Computed values

Ca2IrRhZn4 in Amm2 by hybrid DFT (HSE06) -> calculated electronic band gap 0.00 eV
MgHgZn3Te5 in Imm2 by DFT-PBEsol -> m_e* 0.07 m0
Tl2BiO5 in C2/c, uniaxial strain ε = -0.75% along [100] by DFT (r2SCAN) -> longest center-to-vertex distance in the O coordination polyhedron 2.568 angstrom, average lateral strain 0.329 %
HfV2TiN2 in Pm by DFT (r2SCAN) (remark: doubtful: the cell's symmetry or starting geometry may have kept it from a lower structure) -> DOS within ~0.2 eV of E_F 0.674 states/eV per atom
TaV5Rh2 in P-4m2, -2% biaxial strain in the (001) plane by DFT (r2SCAN) -> unit-cell parameter a 4.711 angstrom, lattice parameter c 4.934 angstrom, density 9.727 g/cm³, mean NN distance 2.453 angstrom, shortest Rh–neighbor distance in the first coordination shell 2.634 angstrom, longest center-to-vertex distance in the Rh coordination polyhedron 2.778 angstrom
KAg3HfTe4 in P-43m by DFT-PBEsol -> E_form -0.44 eV/atom
Ag2CdCl4 in C2/m by DFT-PBEsol (remark: without LO-TO splitting) -> highest Γ-point phonon frequency 259 cm^-1
AlBiS in Pnma by mBEEF (remark: doubtful: the result may have an error that comes from the set-up or the analysis) -> R(589 nm) 26.82 %
lime (CaO), +2.4% [110] uniaxial strain, lateral dimensions fixed by WC -> calculated electronic band gap 3.52 eV; vs measured: unstrained CaO (Fm-3m): optical gap 6.9 eV (at an unstated temperature)
Mn2B in I4/mcm by hybrid DFT (HSE06) -> calculated electronic band gap 0.00 eV; vs measured: Mn2B (phase not stated): band gap 0 eV (a metal, no gap)
Y7Ir2Te2 in Imm2, (010) in-plane biaxial strain of +1.5% by PET-OMAD-S (machine-learned potential) -> elastic strain energy 3.575 meV per atom, average in-plane stress (σ_xx + σ_yy)/2 (tensile > 0) 1.427 GPa
PbLaFeSnO6 in Pc by DFT (r2SCAN) (remark: not the ground state) -> m_e* 1.50 m0
SnTi3S8 in R-3m by DFT (LDA) -> calculated electronic band gap 0.00 eV
tetragonal GeS2 in I-42d by WC -> shear modulus (VRH average) 15.71 GPa, Young's modulus (Voigt–Reuss–Hill average) 38.18 GPa, elastic stiffness coefficient c11 41.75 GPa, elastic stiffness coefficient c12 -0.74 GPa, elastic stiffness coefficient c13 25.45 GPa; vs measured: GeS2 (amorphous): shear modulus 8.9 GPa, Young's modulus 20 GPa
CoSc2O in R-3m by DFT-PBEsol -> Debye temperature from elastic constants 481.3 K
Hf2Ni2SiGe3 in Amm2 by DFT (r2SCAN) -> E_form -0.42 eV/atom
Ge3SeTe2 in Pmmn, (100) in-plane biaxial strain of -1% by MACE-MPA-0 (machine-learned potential) -> elastic strain energy 1.348 meV per atom, average in-plane stress (σ_xx + σ_yy)/2 (tensile > 0) -0.834 GPa
Mg3Hg2Se5 in I-4m2, biaxially strained by +1.5% in the (001) plane, cell otherwise fixed by hybrid DFT (HSE06) -> mean NN distance 2.632 angstrom, shortest Se–neighbor distance in the first coordination shell 2.604 angstrom, longest center-to-vertex distance in the Se coordination polyhedron 2.694 angstrom
K2CaCd2Te4 in C2/m, cell parameters taken from K2SrCd2Te4 by hybrid DFT (HSE06) -> calculated electronic band gap 2.09 eV
CoNi in Pmma, pressurized to 10 GPa by DFT (r2SCAN) -> magnetization M 1.31 μB per atom; vs measured: CoNi (Fm-3m) at ambient pressure: saturation moment per atom 1.2 μB (extrapolated to 0 K and infinite field, magnetic induction)
Ba3Al2GeSi in C2/m by DFT (r2SCAN) -> E_form -0.52 eV/atom
Rh3Zn2As in P-3m1 by rSCAN -> DOS within ~0.2 eV of E_F 0.397 states/eV per atom
HfNb6C2N5 in Imm2 by DFT (r2SCAN) -> DOS within ~0.4 eV of E_F 0.402 states/eV per atom
BaHgGe in P63/mmc by DFT (r2SCAN) -> V/N 30.4 Å^3/atom